Zn4Zr4Cd3Mg (space group I4mm)
functional: SOGGA11
mean atomic volume: 20.6 Å³ per atom

MoWCd2N4 (space group P-6m2)
functional: r2SCAN meta-GGA
mean atomic volume: 11.4 Å³ per atom

BiAgSrBa (space group F-43m), +3% (111) biaxial strain
functional: HISS
mean atomic volume: 36.8 Å³ per atom

WHf2N3 (space group Immm)
functional: r2SCAN meta-GGA
mean atomic volume: 11.1 Å³ per atom

AlInGa4P4Sb2 (space group P1)
functional: SOGGA
mean atomic volume: 23.3 Å³ per atom

1T-tantalum diselenide (space group P-3m1), +0.8% axial strain in the [11-20] direction
functional: HSE06+D3(BJ)
mean atomic volume: 20.3 Å³ per atom
experiment: unstrained TaSe2 (P63/mmc): volume 21.67 Å³/atom (diffraction)

Sn4Mn (space group Fmmm)
functional: HSE12s
mean atomic volume: 26.8 Å³ per atom

HfSSe (space group P3m1), at p = 6 GPa
functional: r²SCAN+D3(BJ)
mean atomic volume: 21.1 Å³ per atom

Ca2SrI6 (space group P-6)
functional: DFT-LDA
mean atomic volume: 32.7 Å³ per atom

MoHfGe (space group Pnma), +3% (100) biaxial strain
functional: DFT (PBEsol)
mean atomic volume: 17.3 Å³ per atom

Nb2Ba2O7 (space group C2/m), at p = 12 GPa
functional: DFT (PBEsol)
mean atomic volume: 13.8 Å³ per atom

SrAgNiZn (space group R3m)
functional: r2SCAN meta-GGA
mean atomic volume: 22.0 Å³ per atom

AuScGe (space group F-43m), -0.8% axial strain in the [111] direction
functional: r2SCAN meta-GGA
mean atomic volume: 20.2 Å³ per atom
experiment: unstrained AuScGe (P63mc): volume 18.34 Å³/atom (diffraction)

In5CoLa (space group P4/mmm)
functional: DFT (PBEsol)
mean atomic volume: 22.7 Å³ per atom

Sr2OI2 (space group Ibam), +1% (100) biaxial strain
functional: r2SCAN meta-GGA
mean atomic volume: 32.3 Å³ per atom
experiment: unstrained Sr2OI2 (Ibam): volume 31.09 Å³/atom (173 K, diffraction)

CaMgAu2Al (space group I-4m2)
functional: BEEF-vdW
mean atomic volume: 22.2 Å³ per atom